DFT results

formula; space group; system; theory; result; experiment
monoclinic CoRhZrTe6; Pm, #6; -; r2SCAN+rVV10; atomic volume 26 Å³/atom; -
Sr6Ge; Pm; -; DFT-r2SCAN; "maximum magnetic moment on an individual atom 0.06 μ_B; saturation magnetic polarisation Js 0.00 T; absolute spin polarisation at the Fermi level 0.00 %"; -
orthorhombic MgBO2F; Cmc2_1, #36; -; DFT-r2SCAN; calculated Eg 5.4 eV; -
hexagonal In2Mo3N6; P6_3/mcm, #193; -; DFT-r2SCAN; atomic volume 11 Å³/atom; -
triclinic ScAl4Bi4; P1, #1; -; r2SCAN+rVV10; E_f -0.1 eV per atom; -
AgSiTe2; P21/c; -; r2SCAN+rVV10; E_f -0.1 eV per atom; -
tetragonal TiW4SiB2; I4/mcm, #140; (102)-oriented surface; DFT-r2SCAN; surface energy per unit area 3.3 J/m²; -
hexagonal La2HfO4; P6_3/mmc, #194; -; DFT-r2SCAN; "D_calc 7.74 g/cm^3; energy relative to competing phases 207 meV per atom; cohesive energy 6.93 eV per atom; density of states at the Fermi energy 0.42 per eV per atom"; -
CrVSiO5; C2/c; -; DFT-HSE06; mean altermagnetic spin-splitting energy calculated with the HSE06 hybrid functional 0.073 eV; -
tetragonal CsMoO3F; P4bm, #100; -; r2SCAN+rVV10; E_f -2.5 eV per atom; -
RbSc(CO3)2; C2/c; -; DFT-r2SCAN; magnetic moment 0.0 μB per atom; -
RuSi2O6; P21; -; DFT-r2SCAN; E_f -2.4 eV per atom; -
monoclinic Ca3WInAs5; Cm, #8; nonmagnetic calculation; DFT-r2SCAN; "D_calc 5.25 g/cm^3; cohesive energy 3.81 eV per atom; density of states at the Fermi energy 0.17 per eV per atom"; -
tetragonal ZnSb2; I4_1/amd, #141; -; r2SCAN+rVV10; E_f 0.0 eV per atom; -
LaYFe2Si2; P4/nmm; double counting: fixed, bands: r2scan, kelvin: 600; r2SCAN+DMFT at 600 K with a fixed double counting, paramagnetic; "DMFT gap in the paramagnetic phase 0.0 eV; effective mass enhancement from dynamical mean-field theory 1.40; Sommerfeld coefficient γ per formula unit from DMFT 23.1 mJ/(mol K²); largest dynamically screened local magnetic moment along a single axis in the paramagnetic phase (DMFT) 0.50 μ_B; largest single-axis instantaneous local moment from dynamical mean-field theory 1.79 μ_B"; -
monoclinic ZnRh2O5; Cc, #9; -; DFT-r2SCAN; "D_calc 6.89 g/cm^3; energy relative to competing phases 94 meV per atom; cohesive energy 4.35 eV per atom; density of states at the Fermi energy 0.35 per eV per atom"; -
orthorhombic La3NiO4; Cmmm, #65; -; DFT-r2SCAN; calculated Eg 0.0 eV; -
BiRuO4; Cmcm; -; DFT-HSE06; "calculated Eg (direct) 2.11 eV; D_calc 8.05 g/cm^3; energy relative to competing phases 29 meV per atom"; -
trigonal Mn2CuAl3; P-3m1, #164; nonmagnetic calculation; DFT-r2SCAN; atomic volume 12 Å³/atom; -
orthorhombic NbCoPd4; Amm2, #38; -; DFT-r2SCAN; magnetic moment 0.0 μB per atom; -
rhombohedral Ni3GeS5; R-3m, #166; -; r2SCAN+rVV10; calculated Eg (direct) 0.60 eV; -
monoclinic TaMoC; C2/m, #12; -; PBEsol+DMFT at 600 K with a fixed double counting; minimum of the magnetic-ion character at the VBM and at the CBM (DMFT, 0 if gapless or if the gap is set by a wide band) 0.00 %; -
triclinic BaFeTe3; P1, #1; -; DFT-r2SCAN; magnetic moment 0.0 μB per atom; -
Bi2O3; R3; -; DFT-r2SCAN; E_f -1.1 eV per atom; Bi2O3 (P21/c): formation enthalpy -571 kJ/mol, or -1.18 eV/atom (298 K)
tetragonal FeAl2O4; I4_1/amd, #141; -; r2SCAN+U+rVV10; "G-modulus 85.3 GPa; elastic modulus 225 GPa"; FeAl2O4 (Fd-3m): shear modulus 84.5 GPa (single crystal, MHz ultrasonics)
triclinic CaCO3; P-1, #2; -; DFT-r2SCAN; atomic volume 12 Å³/atom; volume 12.03 Å³/atom (295 K, diffraction)
dolerophanite (Cu2O(SO4)); -; -; r2SCAN+U; calculated Eg (direct) 1.96 eV; -
chalcopyrite ZnSnAs2; -; (102)-oriented surface; r2SCAN+rVV10; surface energy per unit area 0.8 J/m²; -
cubic Li2PtH6; Fm-3m, #225; -; DFT-r2SCAN; "D_calc 4.75 g/cm^3; energy relative to competing phases -52 meV per atom; cohesive energy 2.96 eV per atom"; -
FeNiSi; Pnma; -; DFT-r2SCAN; atomic volume 11 Å³/atom; -
trigonal CdSn2As; P-3m1, #164; -; r2SCAN+rVV10; calculated Eg 0.0 eV; -
tetragonal KLiS; P4/nmm, #129; -; DFT-HSE06; calculated Eg 4.3 eV; -